Computed values

PET-OMAD-S (machine-learned potential) run on rocksalt LaN (Fm-3m, no. 225) finished: volume = 18.5 Å³/atom [experiment: volume 18.50 Å³/atom (diffraction)]
PBEsol run on Cd2ZnS2Se (I-4m2), (100) surface, 4.1 Å film finished: electron affinity = 3.69 eV
SevenNet-l3i5 (machine-learned potential) run on In2Ga2AlAs5 (R3m) finished: elastic constant C44 = 24.30 GPa, Poisson's ratio (Hill average) = 0.290, Vickers hardness (empirical estimate) = 4.053 GPa, longitudinal speed of sound in a polycrystal = 4.303 km/s, transverse speed of sound in a polycrystal = 2.339 km/s, elastic Debye temperature = 261.9 K
SevenNet-l3i5 (machine-learned potential) run on BiSeI (Pnma, no. 62), neutral V_{I} defect, 24-atom supercell, elemental reference states (remark: doubtful: it includes the strain energy of another functional's geometry) finished: formation energy = 1.10 eV
r²SCAN run on Ti2Pd3 (Cmcm, no. 63), Ag_{Pd} defect (next to 4 Pd and 8 Ti), dopant: Ag, 16.7% finished: density of states within about 0.4 eV of the Fermi level = 0.769 states/eV per atom
LDA run on beta-Si3N4 (0001) surface, 5.9 Å thick film (remark: doubtful: it includes the strain energy of another functional's geometry) finished: surface energy = 2.97 J/m2 [experiment: Si3N4 (phase not stated): mean surface energy 1.8 J/m² (clean powder)]
HSE06+D3(BJ) run on Be2BiI (11-20) surface (P3m1, no. 156), 8.2 Å thick film (remark: doubtful: the cells may differ in a second way, such as a distortion that only some of them made, so their differences needn't come from the stated change) finished: ionization potential = 4.45 eV
PBE run on GaNbO4 (110) surface (C2/m, no. 12), 10.8 Å thick film finished: ionization potential = 7.25 eV